DFT results

With HSE06+D3, we obtain for Au2S (Pn-3m) a magnetic moment of 0.00 μB/atom.
Calculations on Ir5La3Si (No. 12) with DFT-PBE yield a bulk modulus of 160 GPa.
With DFT-r2SCAN, we obtain for BVW (No. 62) a formation energy of -0.53 eV/atom.
Calculations on Ba2O6SrTe (No. 87) with DFT-HSE06 yield a computed least direct gap of 5.35 eV.
With DFT-HSE06, we obtain for Bi2KLiTe4 (No. 166) a computed least direct gap of 1.71 eV, a density of 6.12 g/cm³ and an energy above competing phases of 14 meV/atom.
Calculations on BaLaMn2O6 (No. 225) with DFT-r2SCAN yield a formation energy of -2.78 eV/atom.
Calculations on AlFeTi2 (No. 225) with DFT-PBE yield a largest atomic moment of 1.46 μB, a magnetisation of 0.00 T, a size of the spin polarisation at Fermi level of 0.0 % and a lead of parallel spins over the best other order of -8 meV per magnetic atom.
Calculations on Ga2Sc (No. 74) with DFT-r2SCAN yield a volume of 17.7 Å³/atom. As measured, Ga2Sc (Imma) has a volume of 18.06 Å³/atom (diffraction).